{"formula": "MgZn5Ga3Sb3N12", "sg": "Pc", "xc": "r2SCAN+rVV10", "net moment [μB/atom]": 0.00}
{"formula": "Ta9S16", "sg": "P-3m1", "xc": "r2SCAN+rVV10", "volume [Å³/atom]": 18.6}
{"formula": "CsCl-type RuTi(210) slab", "xc": "r2SCAN", "work function [eV]": 3.93}
{"formula": "GaIr5Ta4", "sg": "P2/m, No. 10", "xc": "r2SCAN", "volume [Å³/atom]": 15.5}
{"formula": "Ir9Si5", "sg": "P-3m1, No. 164", "xc": "r2SCAN", "shear modulus [GPa]": 84, "Young's modulus [GPa]": 228}
{"formula": "Pd4LaB", "sg": "P6/mmm, No. 191", "xc": "r2SCAN", "net moment [μB/atom]": 0.00}
{"formula": "Ga3LaCaOS6", "sg": "P2_1, No. 4", "xc": "HSE06", "energy of formation [eV/atom]": -1.61}
{"formula": "Mn2Y2O7", "sg": "Fd-3m, No. 227", "xc": "HSE06", "largest atomic moment [μB]": 2.69, "magnetisation [T]": 0.58, "lead of parallel spins over the best other order [meV per magnetic atom]": 5, "experimental value": "saturation moment per atom = 0.4818 μB (powder, 5 K, magnetization versus field)"}
{"formula": "Y2SeS2", "sg": "C2/c, No. 15", "xc": "HSE06", "calculated band gap [eV]": 3.11}
{"formula": "Ir4Ru4LaSr2CsSi4As4", "sg": "P4mm, No. 99", "xc": "r2SCAN", "energy above competing phases [meV/atom]": 52, "cohesive energy [eV/atom]": 5.41, "states at Fermi level [per eV per atom]": 0.56}
{"formula": "BiZn3Cs3P2", "sg": "Cmcm, No. 63", "xc": "LAK", "energy of formation [eV/atom]": -0.50}
{"formula": "ZnMg15O16", "sg": "Im-3m, No. 229", "xc": "GW (G₀W₀@r2SCAN)", "calculated band gap [eV]": 7.62}
{"formula": "In2K4O5", "sg": "P2_1/c, No. 14", "xc": "r2SCAN", "bulk modulus [GPa]": 34}
{"formula": "CsBa2Ac8Al7Ti2Ta2O34", "sg": "P4/mmm", "xc": "r2SCAN", "net moment [μB/atom]": 0.00}
{"formula": "ReTeS", "sg": "F-43m, No. 216", "xc": "the study of doping limits (r2SCAN+rVV10, against HSE06's band edges)", "p-type doping limit above the valence-band top [eV]": -1.42, "n-type doping limit below the conduction-band bottom [eV]": -0.55}
{"formula": "MgCu2SiTe4", "sg": "Pc, No. 7", "case": "H at an interstitial site", "xc": "r2SCAN+rVV10, against HSE06's band edges", "defect's deepest level, from the nearer band edge [eV]": 0.34, "defect's donor level, below the conduction-band bottom [eV]": 1.04, "defect's acceptor level, above the valence-band top [eV]": 0.34, "formation energy of interstitial H⁺ at the valence-band top [eV]": 1.43}
{"formula": "Na3Ge5SbO14", "sg": "P321, No. 150", "xc": "r2SCAN", "net moment [μB/atom]": 0.00}
{"formula": "TaRh", "sg": "Pmma", "xc": "r2SCAN", "net moment [μB/atom]": 0.00}
{"formula": "Hf2Al2Ca3SiO12", "sg": "I4_1/acd, No. 142", "case": "site: Ca2", "xc": "an estimate of Ce³⁺'s light (r2SCAN+U ΔSCF and a learned potential's force constants, scaled to measurement)", "estimated energy of Ce³⁺'s 5d-4f emission [eV]": 2.70}
{"formula": "ZrPt2Sn3", "sg": "P-4m2", "xc": "r2SCAN+rVV10", "bulk modulus [GPa]": 128}
{"formula": "AlSi2Te", "sg": "P-3m1, No. 164", "xc": "r2SCAN+D4", "net moment [μB/atom]": 0.00}
{"formula": "Mg2Ir6B", "sg": "Fm-3m", "case": "(111) surface", "xc": "the study of adsorption in the RPA (on RPBE's orbitals and structures)", "energy of CO on one atom less that at its best other site, in the RPA [eV]": -0.24}
{"formula": "La2KTe3", "sg": "P-3m1, No. 164", "xc": "r2SCAN+rVV10", "shear modulus [GPa]": 20, "Young's modulus [GPa]": 51}
{"formula": "Co2LuB2(001) slab", "sg": "I4/mmm, No. 139", "case": "different surface termination, without spin polarization", "xc": "r2SCAN", "surface energy [J/m2]": 2.32}